Calculated properties

When monoclinic ZrTaNb$_{4}$N$_{6}$ (space group C2/m) ((100)-plane biaxial strain: +2%) is calculated with DFT (r2SCAN), the volume is 11.2 Å³/atom.
Experimentally, CaSnO3 (Pnma) at ambient pressure has an optical gap of 4.44 eV (at an unstated temperature). When rhombohedral CaSnO$_{3}$ (space group R3m) (at a pressure of 16 GPa) is calculated with DFT (r2SCAN), the theoretical band gap is 3.91 eV.
When InGa3TeSe3 (space group P3m1) (+3.6% shear strain between [1-100] and [11-20]) is calculated with PBE+D3(BJ), the mean distance to the nearest neighbour is 2.535 Å, the shortest distance from Te to its first shell of neighbours is 2.628 Å and the longest distance from Te to its first shell of neighbours is 2.641 Å.
We ran DFT (PBEsol) on bcc Ni (remark: doubtful: the cell is unstable against strain in DFT) and found that its elastic constant C11 is 162.9 GPa, its elastic constant C12 is 246.2 GPa and its elastic constant C44 is 171.4 GPa.
When HfCoNi2Si4 (space group Pm) (at 10 GPa) is calculated with DFT (PBEsol), the volume is 12.2 Å³/atom.
When orthorhombic In$_{3}$GaPSb$_{3}$ (space group Pmm2) (+2.4% axial strain in the [001] direction) is calculated with DFT (PBE), the volume is 32.5 Å³/atom.
When ScTaCl8 (space group P2) (+2% biaxial strain in the (001) plane) is calculated with r²SCAN+rVV10, the theoretical smallest direct gap is 2.406 eV.
We ran PBE+D3(BJ) on tetragonal CuSn$_{2}$ZnO$_{4}$ (space group P4mm) and found that its lattice constant a is 3.846 Å, its lattice constant c is 7.825 Å, its density is 6.174 g/cm³ and its mean distance to the nearest neighbour is 2.054 Å.
When Sb2O4 (orthorhombic, Pna21) is measured, the formation enthalpy is -214 kcal/mol (298 K). When beta-SbO$_{2}$ (space group C2/c) is calculated with LAK, the energy of formation is -1.67 eV/atom.
We ran vdW-DF on orthorhombic Ag$_{5}$In$_{3}$Sb$_{4}$ (space group Pmm2) (+5.4% shear deformation between [001] and [010]) (remark: doubtful) and found that its density of states within about 0.4 eV of the Fermi level is 0.367 states/eV per atom.
We ran DFT (PBE) on TaNbC (space group P3m1) (remark: without LO-TO splitting) and found that its top optical phonon is 630 cm-1.
When orthorhombic SrCr$_{2}$SnO$_{6}$ (space group Amm2) is calculated with DFT (r2SCAN), the net moment is 0.53 μB/atom.
We ran HSEsol on orthorhombic KCuHgI$_{4}$ (space group P222) and found that its theoretical smallest direct gap is 2.051 eV.
We ran PW91 on trigonal Al$_{2}$PAs (space group P3m1) and found that its theoretical band gap is 1.72 eV.
When Ti3VO6 (space group R3) (+0.75% uniaxial strain along [11-20]) is calculated with DFT (PBEsol), the net moment is 0.10 μB/atom.
When monoclinic Hf$_{3}$Ge$_{3}$N$_{8}$ (space group C2) is calculated with DFT (PBE), the volume is 12.8 Å³/atom.
When Nb6PtAl (space group Pm-3) is calculated with MACE-MPA-0 (machine-learned potential), the bulk modulus is 175 GPa.
We ran DFT (r2SCAN) on cubic NiSi$_{2}$ (space group Fm$\bar{3}$m) and found that its density of states within about 0.2 eV of the Fermi level is 0.273 states/eV per atom and its mean Fermi velocity is 6.672 10⁵ m/s.
We ran DFT (PBEsol) on monoclinic Hf$_{2}$Zr$_{3}$MoN$_{6}$ (space group Cm) and found that its density of states within about 0.4 eV of the Fermi level is 0.361 states/eV per atom.
When cubic MnFePd$_{6}$ (space group Fm$\bar{3}$m) ((001)-plane biaxial strain: -1.5%) is calculated with CHGNet 0.3.0 (machine-learned potential), the energy relative to the unstrained cell is 1.655 meV/atom and the mean in-plane stress, positive in tension is -1.127 GPa.
When orthorhombic BaSnHf$_{2}$O$_{6}$ (space group Amm2) is calculated with MACE-MPA-0+D3(BJ) (machine-learned potential) (remark: without LO-TO splitting), the top optical phonon is 724 cm-1.
In experiments on SrTiO3 (perovskite), the band gap is 3.2 eV (indirect, approximate). We ran hybrid DFT (HSE06) on SrTiO3 (space group R3m) and found that its theoretical band gap is 3.58 eV.
When trigonal Au$_{3}$InSn$_{4}$ (space group P$\bar{3}$m1) is calculated with LAK, the density of states within about 0.4 eV of the Fermi level is 0.377 states/eV per atom.
When orthorhombic GeSiO$_{4}$ (space group Cmmm) (+2% axial strain in the [100] direction) is calculated with DFT (PBEsol), the energy relative to the unstrained cell is 4.692 meV/atom and the uniaxial stress, positive in tension is 9.015 GPa.
Measurements on MgZn3O4 (alloy, P63mc) find a band gap of 3.83 eV (film, optical absorption). We ran PBE0+D3(BJ) on trigonal MgZn$_{3}$O$_{4}$ (space group P3m1) ((0001)-plane biaxial strain: -2.4%) and found that its theoretical band gap is 3.53 eV.
We ran PET-OMAD-S (machine-learned potential) on Ba2ZrTiTe6 (space group P-3m1) (remark: without LO-TO splitting) and found that its top optical phonon is 243 cm-1.
When AlNbC2 (space group P63mc) is calculated with PET-OMAD-S (machine-learned potential), the lowest optical phonon at the zone centre (negative if imaginary) is 93.53 cm⁻¹.
As measured, unstrained TaN (P63/mmc) has a volume of 9.89 Å³/atom (diffraction). When hexagonal TaN (space group P6$_{3}$/mmc) ((0001)-plane biaxial strain: -3%) is calculated with optB88-vdW, the volume is 10.3 Å³/atom.
When a 2D sheet of TaMoS$_{4}$ (-0.8% in-plane biaxial strain) is calculated with PET-OMAD-S (machine-learned potential), the energy relative to the unstrained cell is 1.702 meV/atom and the mean in-plane stress, positive in tension is -1.142 N/m.
When trigonal Nb$_{3}$W$_{2}$Mo (space group P3m1) is calculated with optB88-vdW, the volume is 17.0 Å³/atom.
We ran DFT (PBEsol) on trigonal Sc$_{3}$C$_{2}$Cl (space group P$\bar{3}$m1) and found that its mean electron mass is 0.31 m_e.
When orthorhombic Pb$_{3}$ZrTi$_{2}$O$_{9}$ (space group Pmm2) ((100) plane strained biaxially by +2%, remaining dimensions unchanged) is calculated with DFT (PBE), the theoretical band gap is 2.04 eV.